Simulation summary

| crystal | symmetry | system | lab value | theory | remark | average volume per atom [Å³/atom] |
|---|---|---|---|---|---|---|
| ordered PbS0.2Se0.4Te0.4 | R3m | - | - | DFT-PBEsol | - | 29.7 |
| ordered PbS0.25Se0.5Te0.25 | R3m | R3m order with 10% unlike pairs | - | GFN1-xTB (tight binding) | - | 26.3 |
| Ge6SiC | P3m1 | -2.4% biaxial strain in the (0001) plane | - | PET-OMat-S (machine-learned potential) | - | 19.6 |
| AgSn2Sb | R-3m | - | - | DFT-r2SCAN | - | 26.3 |
| Hg7Cu | I4/mmm | - | - | DFT-HSE06 | - | 22.8 |
| InGa4AlP6 | Pmm2 | - | - | GFN1-xTB (tight binding) | - | 22.7 |
| Mo8Cr | I4/mmm | +2% biaxial strain in the (001) plane | - | DFT-PBEsol | - | 15.3 |
| AgTaI6 | C2/m | - | - | r2SCAN+D3(BJ) | - | 37.0 |
| WMo2CrC4 | Cm | - | - | SevenNet-l3i5 (machine-learned potential) | - | 10.1 |
| Ti3Ru | Fm-3m | at 5 GPa | - | BEEF-vdW | doubtful | 15.2 |
| NbNiGe | Pnma | -1% biaxial strain in the (001) plane | - | DFT-PBEsol | - | 13.8 |
| laitakarite (Bi4Se3) | R-3m | +1.2% uniaxial strain along [11-20] | unstrained Bi4Se3 (R-3m): volume 30.08 Å³/atom (diffraction) | rVV10 | - | 32.0 |
| Ag3AsS3Te | R3m | - | - | DFT-PBEsol | - | 32.1 |
| rock-salt SnTe | Fm-3m | - | volume 31.11 Å³/atom (diffraction) | TM | - | 31.0 |
| ordered Sc4.5In1.5N | P-3m1 | - | - | HISS | - | 19.3 |
| TaSbO5 | Pmc2_1 | - | - | DFT-PBEsol | - | 13.8 |
| Co2IrNi3Ga2 | P-4m2 | - | - | BEEF-vdW | - | 12.3 |
| Au5In2Sn | I4/mmm | - | - | DFT-PBEsol | - | 19.4 |
| Li2RaTiSe4 | I-42m | - | - | DFT-r2SCAN | - | 27.3 |
| Mg3HfSe2Br6 | P21/c | - | - | DFT-PBEsol | - | 27.8 |
| AgAlGeO4 | I-4 | - | - | DFT-r2SCAN | - | 14.3 |
| Ca2VO3 | Immm | - | - | DFT-r2SCAN | - | 12.4 |
| Rb2Na2Pb4SbAs3 | Cm | +1% biaxial strain in the (001) plane | - | DFT-HSE06 | - | 33.9 |
| Hf4RhCu | Cmmm | - | - | r2SCAN-L | - | 18.7 |
| CaLa2RhO6 | R-3 | - | - | PET-OMat-S (machine-learned potential) | - | 14.0 |
| ordered BeGe0.5Si0.5Sb2 | I-4 | - | - | DFT-r2SCAN | - | 25.1 |
| HfNbF6 | Fm-3m | -0.5% biaxial strain in the (111) plane | - | DFT-r2SCAN | - | 17.8 |
| V4Mn5O12 | C2/c | - | - | MACE-MPA-0 (machine-learned potential) | - | 12.1 |
| Li2PbGeS3Se | Cc | - | - | DFT-PBEsol | - | 21.1 |
| KTaF6 | P42/mcm | - | - | DFT-r2SCAN | - | 16.8 |
| Cs2TaOBr5 | I4mm | at 1.5 GPa | - | DFT-HSE06 | - | 32.3 |
| ordered Cd0.6Zn0.4S0.2Te0.8 | Cm | at 3 GPa | - | DFT-HSE06 | - | 28.8 |